Computed values

MnP-type CrP, -1.5% biaxial strain in the (100) plane | DFT (PBE) | a-axis length 5.392 angstrom | lattice parameter b 3.017 angstrom | c-axis lattice parameter 5.853 angstrom | theoretical density 5.788 g/cc | mean nearest-neighbor separation 2.302 angstrom | shortest Cr nearest-neighbour distance 2.302 angstrom; vs measured: CrP (Pnma): a = 5.36, b = 3.11, c = 6.02 Å (on the paper's own axes); unstrained CrP (Pnma): density 5.49 g/cm³ (X-ray)
Au3CuIn2 (P-6m2), at 12 GPa | DFT (PBEsol) | a-axis length 4.540 angstrom | c-axis lattice parameter 5.484 angstrom | theoretical density 15.00 g/cc | mean nearest-neighbor separation 2.641 angstrom | mean first-shell distance ⟨R⟩ for the Au site 2.901 angstrom
KNi4Ga2 (#140) | DFT (PBE) | a-axis length 7.668 angstrom | c-axis lattice parameter 7.329 angstrom
TaNbV2O10 (#38), +2% biaxial strain in the (001) plane | DFT (PBE) | a-axis length 7.103 angstrom | lattice parameter b 7.130 angstrom | c-axis lattice parameter 9.037 angstrom | theoretical density 3.887 g/cc | mean nearest-neighbor separation 1.779 angstrom | shortest O nearest-neighbour distance 1.713 angstrom
BaFe2V2O8 (P1) | PBE+U | a-axis length 5.177 angstrom | lattice parameter b 5.182 angstrom | c-axis lattice parameter 8.220 angstrom
BiIn2GaSe6 (#146) | DFT (PBE) | a-axis length 7.011 angstrom | c-axis lattice parameter 18.95 angstrom | theoretical density 6.067 g/cc | mean nearest-neighbor separation 2.689 angstrom | shortest Se nearest-neighbour distance 2.639 angstrom | maximum distance from Se to its first-shell neighbors 3.027 angstrom
AgPb3 (#139) | DFT (PBEsol) | a-axis length 4.724 angstrom | c-axis lattice parameter 9.532 angstrom | theoretical density 11.39 g/cc | mean nearest-neighbor separation 3.341 angstrom | shortest Ag nearest-neighbour distance 3.341 angstrom | maximum distance from Ag to its first-shell neighbors 3.355 angstrom
Mg2Sn2As3 (R3m), -3% biaxial strain in the (10-10) plane | DFT (PBE) | a-axis length 4.096 angstrom | c-axis lattice parameter 34.30 angstrom | theoretical density 5.248 g/cc | mean nearest-neighbor separation 2.721 angstrom | shortest Mg nearest-neighbour distance 2.630 angstrom | maximum distance from Mg to its first-shell neighbors 2.941 angstrom